First-principles data

compound; space group; case; method; remark; result; measured
LaYAl2O6; I-42m, #121; under uniaxial strain of +0.5% in the [001] direction; GGA-PBEsol; -; mean transverse strain -0.153 %; -
beta-tin(IV) nitride; -; -; PET-MAD-S 1.6 (machine-learned potential); -; volume 17 Å³ per atom; -
SnSi7C8; R3m; -; GGA-PBE; doubtful: the gap is so narrow that the bands may be inverted; mean electron mass 0.31 electron masses; -
InGaAlP3; P3m1, #156; -; PET-OMAD-S (machine-learned potential); without LO-TO splitting; top optical phonon 444 cm⁻¹; -
gray antimony (Sb); -; -; PBE+D3; -; volume 31 Å³ per atom; volume = 30.21 Å³/atom (299 K, diffraction)
BaPbTi2O6; P4/mmm, #123; -; DFT-LDA; -; theoretical smallest direct gap 1.891 eV; -
Zn2SnSiO6; R3; +3% biaxial strain in the (11-20) plane, other dimensions held; DFT-LDA; -; "hole mass (harmonic mean over directions) 2.281 m_e; energy relative to the unstrained cell 25.35 meV/atom; mean in-plane stress, positive in tension 13.00 GPa"; -
TiNbO4; Pmn21; -; SCAN; doubtful: it includes the strain energy of another functional's geometry; energy of formation -3.1 eV per atom; -